First-principles data

BLYP predicts that scacchite (manganese(II) chloride) [R3̄m, no. 166] (remark: it relaxed far from the starting structure; in its own antiferromagnetic order) has a net spin moment of 0.00 μB/atom.
PBE0 predicts that MgCr2O4 [Fd-3m] (remark: in its own antiferromagnetic order) has a net spin moment of 0.00 μB/atom.
r²SCANh predicts that CaCu5-type LaNi5 [P6/mmm] has a net spin moment of 0.36 μB/atom.
BEEF-vdW predicts that monoclinic KEuSiS₄ [P2₁, no. 4] has a net spin moment of 0.86 μB/atom.
SCAN predicts that spessartine (Mn₃Al₂Si₃O₁₂) (remark: in its own antiferromagnetic order) has a net spin moment of 0.00 μB/atom.
r2SCAN predicts that C40 vanadium disilicide [P6₄22, no. 181] has a net spin moment of 0.08 μB/atom.
revTPSS predicts that Heusler Ru₂MnSi [Fm3̄m, no. 225] (remark: in its own antiferromagnetic order) has a net spin moment of 0.00 μB/atom.
HSEsol gives rutile CrO2 [P42/mnm] a net spin moment of 0.67 μB/atom. When CrO2 (P42/mnm) is measured, the saturation moment per atom is 0.677 μB (0 K).
PBE0 gives lacunar spinel GaV4Se8 [F-43m] a net spin moment of 0.54 μB/atom. In the lab, GaV4Se8 (rhombohedral lacunar spinel, R3m) shows a saturation moment per atom of 0.06462 μB (single crystal, in a saturating field, SQUID magnetometry).
RPBE predicts that spinel LiTi₂O₄ has a net spin moment of 0.00 μB/atom.
OFR2 gives tetragonal CeRu₂Si₂ [I4/mmm, no. 139] a net spin moment of 0.00 μB/atom.
revPBE gives skutterudite CeRu₄Sb₁₂ (remark: in its own antiferromagnetic order) a net spin moment of 0.00 μB/atom.